Computed values

MoAu5 (P2/m) by PBEsol+SOC → density of electronic states g(E) within roughly 0.4 eV on either side of the Fermi level 0.801 states/eV per atom, highest spin magnetic moment among all atomic sites 1.562 Bohr magnetons, largest orbital moment magnitude on any atom 0.031 Bohr magnetons
nine-layer rhombohedral BaRuO₃, sheared by +3.6% between the [1-100] and [11-20] axes by r2SCAN → density of electronic states g(E) within roughly 0.4 eV on either side of the Fermi level 0.587 states/eV per atom, strain energy E_s 3.039 meV/atom, τ 1.929 GPa
FeB-type HfSi by SCAN → density of electronic states g(E) within roughly 0.4 eV on either side of the Fermi level 0.258 states/eV per atom
Ti₃WSSe₇ (Pm, #6) by LDA → density of electronic states g(E) within roughly 0.4 eV on either side of the Fermi level 0.577 states/eV per atom
α-Ti (P6₃/mmc, #194) by r2SCAN → density of electronic states g(E) within roughly 0.4 eV on either side of the Fermi level 1.145 states/eV per atom, intraband plasma frequency ω_p (isotropic average) 3.907 eV, unscreened plasma energy in the basal plane 3.842 eV, ħω_p,c 4.035 eV, ρ × λ (directional average) 12.05 10⁻¹⁶ Ω m², basal-plane ρλ 13.05 10⁻¹⁶ Ω m²; vs lab value: plasma energy 2.52 eV (Drude fit by eye to infrared optical constants)
V₃Ta₂TiC₆ (P4mm, #99) by r2SCAN+SOC → density of electronic states g(E) within roughly 0.4 eV on either side of the Fermi level 0.463 states/eV per atom
CuAuSb₄ (Fdd2, #43) by HSE06 → density of electronic states g(E) within roughly 0.4 eV on either side of the Fermi level 0.359 states/eV per atom, highest phonon frequency at q = 0 for the cell used in the calculation 185.0 cm⁻¹
Sc₄Cu₃Ag (Im-3m, #229) by LDA → density of electronic states g(E) within roughly 0.4 eV on either side of the Fermi level 0.870 states/eV per atom, arithmetic mean of the Voigt and Reuss shear moduli 41.02 GPa, E_VRH 109.1 GPa, energy of mixing ΔE_mix (reference states: ScAg and ScCu, both in space group Pm-3m) 22.36 meV/atom, ν_VRH 0.330, longitudinal wave velocity of the polycrystalline aggregate 5.207 km s⁻¹
Fe2CuPt (P4/mmm) by PBEsol+SOC → density of electronic states g(E) within roughly 0.4 eV on either side of the Fermi level 0.715 states/eV per atom, highest spin magnetic moment among all atomic sites 2.802 Bohr magnetons, largest orbital moment magnitude on any atom 0.081 Bohr magnetons
ordered SrRu₂Si₁.₅Ge₀.₅ (Amm2, #38) by HISS → density of electronic states g(E) within roughly 0.4 eV on either side of the Fermi level 0.161 states/eV per atom, energy of mixing ΔE_mix (reference states: SrRu₂Ge₂ and SrRu₂Si₂, both in space group I4/mmm) -4.482 meV/atom
CaCdCu₄O₆ (Pmm2, #25) by r2SCAN → density of electronic states g(E) within roughly 0.4 eV on either side of the Fermi level 0.282 states/eV per atom, highest phonon frequency at q = 0 for the cell used in the calculation 612.0 cm⁻¹, energy of mixing ΔE_mix (reference states: CaCu₂O₃ and CdCu₂O₃, both in space group Pmmn) 1.362 meV/atom
La₂AuAg₃ (Pmm2, #25) by r2SCAN → density of electronic states g(E) within roughly 0.4 eV on either side of the Fermi level 0.707 states/eV per atom